Fe3Rh2Ga (P-3m1) by PBE, from the Fermi surface → mean plasma frequency 3.97 eV
PtNiTe₂ (No. 160) by r²SCAN+rVV10, from the Fermi surface → mean plasma frequency 4.82 eV
RhYGe (No. 62) by a sum over the Fermi surface (r²SCAN on LDA's structure, without spin-orbit coupling) → mean plasma frequency 3.14 eV, lowest plasma frequency of any direction 2.73 eV, highest plasma frequency of any direction 3.64 eV, root-mean-square Fermi velocity 4.20 10⁵ m/s, resistivity times mean free path 21.8 10⁻¹⁶ Ω m², resistivity times mean free path, along the best axis 15.8 10⁻¹⁶ Ω m²
Chevrel phase Mo₆LuS₈ by r²SCAN, from the Fermi surface → mean plasma frequency 1.51 eV
Ti36Al20N21 (P-3m1) by r²SCAN, from the Fermi surface → mean plasma frequency 2.95 eV
La₂SiCl₂ (No. 12) by r²SCAN+rVV10, from the Fermi surface → mean plasma frequency 2.03 eV
BePd₂ (No. 139) by r²SCAN, from the Fermi surface → mean plasma frequency 7.16 eV
CsCl-type CdSc by r²SCAN, from the Fermi surface → mean plasma frequency 4.41 eV
CsPdH4 (P4/mmm) by r²SCAN+rVV10, from the Fermi surface → mean plasma frequency 4.86 eV
RhBa₂H₄ (No. 139) by r²SCAN+rVV10, from the Fermi surface → mean plasma frequency 2.66 eV
NiTa₄Si (No. 125) by a sum over the Fermi surface (r²SCAN on LDA's structure, without spin-orbit coupling) → mean plasma frequency 2.77 eV, lowest plasma frequency of any direction 2.54 eV, highest plasma frequency of any direction 2.88 eV, root-mean-square Fermi velocity 3.53 10⁵ m/s, resistivity times mean free path 25.0 10⁻¹⁶ Ω m², resistivity times mean free path, along the best axis 24.4 10⁻¹⁶ Ω m²
Cr3AlSi5 (C2) by r²SCAN, from the Fermi surface → mean plasma frequency 1.63 eV
SnFe₇N₂ (No. 121) by r²SCAN, from the Fermi surface → mean plasma frequency 1.58 eV
PtPaP (No. 194) by PBEsol, from the Fermi surface → mean plasma frequency 1.59 eV
PdMnAs₂ (No. 164) by r²SCAN, from the Fermi surface → mean plasma frequency 4.60 eV
KP2 (Cmcm) by r²SCAN+rVV10, from the Fermi surface → mean plasma frequency 2.38 eV
PtTe (No. 166) by r²SCAN, from the Fermi surface → mean plasma frequency 4.82 eV
CuZr3Te6 (P31m) by r²SCAN, from the Fermi surface → mean plasma frequency 2.18 eV
shandite (Pb₂Ni₃S₂) by r²SCAN, from the Fermi surface → mean plasma frequency 2.04 eV
ordered Ta₀.₅Nb₀.₅Te₃ (No. 6) by r²SCAN+rVV10, from the Fermi surface → mean plasma frequency 3.17 eV
IrScSi (No. 62) by r²SCAN, from the Fermi surface → mean plasma frequency 1.91 eV
Ni₂BaH₆ (No. 191) by r²SCAN, from the Fermi surface → mean plasma frequency 2.59 eV
γ′-Fe₄N (No. 221) by r²SCAN, from the Fermi surface → mean plasma frequency 3.24 eV
Ru₃Hf₂ScSi₃ (No. 38) by r²SCAN+rVV10, from the Fermi surface → mean plasma frequency 3.81 eV
WTe₂I (No. 59) by r²SCAN+rVV10, from the Fermi surface → mean plasma frequency 3.76 eV
AlGa₆Cd (No. 6) by r²SCAN+rVV10, from the Fermi surface → mean plasma frequency 4.59 eV
TaNiB2 (Pnma) by r²SCAN, from the Fermi surface → mean plasma frequency 3.07 eV
Al₃Cu₂ (No. 164) by r²SCAN+rVV10, from the Fermi surface → mean plasma frequency 6.22 eV
TaNiTe₅ (No. 63) by r²SCAN+rVV10, from the Fermi surface → mean plasma frequency 2.98 eV; vs experimental value: plasma energy = 2.6 eV (single crystal, along c, Drude-Lorentz fit to polarized infrared reflectance)
Re₂C (No. 194) by r²SCAN+rVV10, from the Fermi surface → mean plasma frequency 6.29 eV
C14 Ru₂Sc by r²SCAN+rVV10, from the Fermi surface → mean plasma frequency 4.04 eV
Bi₁₃Ni₄I₆ (No. 10) by r²SCAN+rVV10, from the Fermi surface → mean plasma frequency 2.42 eV